Simulation summary

monoclinic ordered Ba0.5Sr0.5O2 (space group C2/m, monoclinic), P = 8 GPa by r2SCAN -> onset of the high-absorption region (α ≥ 10/μm) 6.808 eV, R(589 nm) 9.732 %, refractive index at 589 nm 1.907, imaginary refractive index (589 nm) 0.000, refractive index at 193 nm 2.319, imaginary refractive index (193 nm) 0.018
monoclinic CrO4S (space group C2/c, monoclinic) by vdW-DF-cx -> magnetization M 0.7 μ_B/atom
rhombohedral Mg2O6SbY (space group R3, rhombohedral), [0001]–[1-100] shear strain: +2.4% by PBEsol -> strain energy Es 1.753 meV/atom, shearing stress 1.981 GPa
anti-CdCl2-type Cs2O, ε_biax = +3% in the (0001) plane by LDA -> V/N 32 Å³ per atom [expt.: unstrained Cs2O (R-3m): volume 33.10 Å³/atom (diffraction)]
trigonal BaOsFeO6 (barium osmium iron oxide) (space group P312, trigonal) by MS-B86bl -> largest atomic spin magnetic moment 1.312 μ_B
cubic intermetallic ScAuLiAl (space group F-43m, cubic) by RPA@r2SCAN -> ΔHf -0.6 eV per atom
tetragonal Pb2MoO4 (lead molybdenum oxide) (space group I4/mmm, tetragonal) by rev-vdW-DF2 -> N(E) within ~0.2 eV of EF 0.393 states/eV per atom
hexagonal ordered GaTe0.5Se0.5 (space group P63mc, hexagonal), (0001) in-plane biaxial strain of +1.6%, no out-of-plane cell relaxation by HSE06@PBE -> calculated energy band gap 0.8 eV [expt.: GaTe0.5Se0.5 (alloy, monoclinic, C2/m): band gap 1.8 eV (nanostructure, photoluminescence)]